Computed values

[r2SCAN+rVV10] AlZnSbTe in #156: V/N = 28.7 Å^3/atom
[DFT (r2SCAN)] marcasite-type RuP2 in Pnnm: V/N = 14.6 Å^3/atom [experiment: volume = 14.42 Å³/atom (diffraction)]
[hybrid DFT (HSE06)] CsCd4As3 in P4/mmm: V/N = 28.4 Å^3/atom [experiment: volume = 27.29 Å³/atom (200 K, diffraction)]
[DFT (r2SCAN)] Al2Ba2NaH11 in #139: V/N = 13.9 Å^3/atom
[hybrid DFT (HSE06)] HfSbTe in Immm: V/N = 25.1 Å^3/atom
[DFT (r2SCAN)] NaRh2O4 in Fd-3m: V/N = 12.1 Å^3/atom [experiment: NaRh2O4 (Pnma): volume = 10.51 Å³/atom (diffraction)]
[DFT (PBEsol)] Nb4O5 in #137: V/N = 11.7 Å^3/atom [experiment: volume = 11.83 Å³/atom (diffraction)]
[DFT (r2SCAN)] WAl6Ge in Pm-3: V/N = 15.6 Å^3/atom
[r2SCAN+rVV10] Cu3K3As2 in #166: V/N = 23.8 Å^3/atom
[DFT (r2SCAN)] PtSe in P42/mmc: V/N = 21.6 Å^3/atom
[DFT (r2SCAN)] rock-salt ScS in #225: V/N = 17.7 Å^3/atom [experiment: volume = 17.23 Å³/atom (diffraction)]
[DFT (r2SCAN)] Fe3Ti5 in #71: V/N = 14.1 Å^3/atom
[DFT (r2SCAN)] MoTaB2 in #38: V/N = 10.8 Å^3/atom
[DFT (r2SCAN)] VCa6O8 in #225: V/N = 13.8 Å^3/atom
[r2SCAN+rVV10] Ti2O(PO4)2·2H2O in #2: V/N = 10.7 Å^3/atom [experiment: volume = 10.96 Å³/atom (diffraction)]
[DFT (r2SCAN)] InS in #58: V/N = 24.9 Å^3/atom [experiment: volume = 23.29 Å³/atom (diffraction)]
[DFT (r2SCAN)] Ba2H3I in #164: V/N = 23.8 Å^3/atom
[r2SCAN+U] CaFeF5 in P21/c: V/N = 14.2 Å^3/atom [experiment: volume = 14.11 Å³/atom (diffraction)]
[r2SCAN+rVV10] Al2Ca2O5 in #46: V/N = 11.2 Å^3/atom
[r2SCAN+U] LuMoO4 in C2/c: V/N = 11.7 Å^3/atom
[DFT (r2SCAN)] Gd2PtGe2 in C2/m: V/N = 21.3 Å^3/atom
[DFT (r2SCAN)] rosiaite (PbSb2O6): V/N = 14.7 Å^3/atom [experiment: volume = 14.49 Å³/atom (diffraction)]
[DFT (r2SCAN)] TlNaCs2F6 in #225: V/N = 18.2 Å^3/atom
[DFT (r2SCAN)] Tc2Ge in #139: V/N = 13.9 Å^3/atom